When antimony arsenide (R3m, no. 160) is calculated with MACE-MPA-0 (machine-learned potential) (remark: doubtful: it relaxed to a cell whose proportions differ from the given one's by over 8%), the lowest optical phonon at the zone centre (negative if imaginary) is 154.5 cm⁻¹.

We ran r²SCAN on YPb3 (Pm-3m, no. 221) and found that its density of states within about 0.2 eV of the Fermi level is 0.558 states/eV per atom.

When Sr2TiSnO6 (P4/mmm, no. 123) (+1.12% shear strain between [001] and [100]) is calculated with PET-OMAD-S+D3(BJ) (machine-learned potential), the energy relative to the unstrained cell is 0.465 meV/atom and the shear stress is 1.077 GPa.

When CrWN2 (Pmm2, no. 25) (+1% uniaxial strain along [010]) is calculated with GGA-PBE, the volume is 9.4 Å³/atom.

Experimentally, LiNO3 (R-3c) has a = 4.68, c = 15.23 Å (G0_1 type) and a density of 2.38 g/cm³ (hexagonal). We ran GGA-PBE on lithium nitrate (R-3c, no. 167) and found that its lattice constant a is 4.754 Å, its lattice constant c is 15.39 Å, its density is 2.281 g/cm³ and its mean distance to the nearest neighbour is 1.450 Å.

We ran GGA-PBEsol on ordered Si0.25Ge1.75Mo (Pm, no. 6) (+3% biaxial strain in the (001) plane) and found that its volume is 16.0 Å³/atom.

When RhCu (Cmmm, no. 65) is calculated with DFT-LDA, the formation energy is 0.18 eV/atom.

When ordered Hf0.5Zr0.5S1.5Se0.5 (P3m1, no. 156) (+2% uniaxial strain along [0001]) is calculated with HSE06@PBE, the calculated band gap is 1.21 eV.

When rutile-type ruthenium oxide (-2.4% biaxial strain in the (001) plane) is calculated with GGA-PBEsol, the density of states within about 0.2 eV of the Fermi level is 0.522 states/eV per atom, the energy relative to the unstrained cell is 17.39 meV/atom and the mean in-plane stress, positive in tension is -11.39 GPa.

When ordered In0.2Ga0.6Al0.2P (Cm, no. 8) (on the lattice of InGa3AlAs5) is calculated with r2SCAN+rVV10, the electron effective mass is 0.07 m_e.

We ran r²SCAN on Y3Sc2Al2N7 (R3m, no. 160) and found that its hole mass (harmonic mean over directions) is 0.462 m_e.

When ordered Cd0.5Zn0.5S0.5Se0.5 (R3m, no. 160) (+1% biaxial strain in the (0001) plane) is calculated with GGA-PBEsol, the lattice constant a is 4.056 Å, the lattice constant c is 19.98 Å, the density is 5.055 g/cm³, the mean distance to the nearest neighbour is 2.448 Å, the shortest distance from Zn to its first shell of neighbours is 2.426 Å and the longest distance from Zn to its first shell of neighbours is 2.432 Å.

When Li6Mn2GeF18 (P321, no. 150) is calculated with PBE+U, the volume is 10.9 Å³/atom.

We ran DFT-LDA on ordered Cd0.5Zn0.5Se0.5Te0.5 (R3m, no. 160) and found that its volume is 27.4 Å³/atom.

When NiAg (R-3m, no. 166) is calculated with MACE-MPA-0 (machine-learned potential), the elastic constant C44 is 41.12 GPa.

In the lab, unstrained TiO2 (anatase, I41/amd) shows a hole mass of 0.8 m_e (298 K). We ran GGA-PBEsol on titania (Pnma, no. 62) (+2.25% shear strain between [100] and [010]) and found that its hole mass (harmonic mean over directions) is 2.981 m_e, its energy relative to the unstrained cell is 0.608 meV/atom and its shear stress is 0.519 GPa.

We ran r²SCAN on Na2SnCr3O8 (P63mc) and found that its largest spin moment on one atom is 2.700 μB.

In experiments on BaZr0.5Ti0.5O3 (alloy, Pm-3m), the band gap is 3.3 eV (diffuse reflectance). When ordered BaZr0.5Ti0.5O3 (P4/mmm, no. 123) (started as Pmm2) is calculated with r²SCAN, the calculated band gap is 2.59 eV.

We ran GGA-PBE on Sn2Pb5Si (P3m1, no. 156) and found that its density of states within about 0.2 eV of the Fermi level is 0.283 states/eV per atom.

We ran r²SCAN on FeCoPdNi (Pmmm, no. 47) (-1.5% biaxial strain in the (100) plane) (remark: doubtful) and found that its mean Fermi velocity is 5.122 10⁵ m/s.

When unstrained CrPb2O5 (phoenicochroite, C2/m) is measured, the refractive index is 2.65 (at 589 nm, greatest principal value). We ran r²SCAN on CrPb2O5 (C2/m, no. 12) (-0.8% uniaxial strain along [100]) and found that its lowest optical phonon at the zone centre (negative if imaginary) is 40.38 cm⁻¹, its mean electronic relative permittivity is 4.948 and its long-wavelength refractive index (mean over directions) is 2.224.

We ran MACE-MPA-0 (machine-learned potential) on Sr2AgGaO4 (P4/mmm) and found that its bulk modulus is 88 GPa.

When MoSnS4 (Cmmm, no. 65) is calculated with MACE-MPA-0 (machine-learned potential) (remark: without LO-TO splitting), the highest zone-center phonon is 331 cm-1.

We ran PET-MAD-S 1.6 (machine-learned potential) on ScNbSi2 (Pmn21, no. 31) and found that its volume is 16.4 Å³/atom.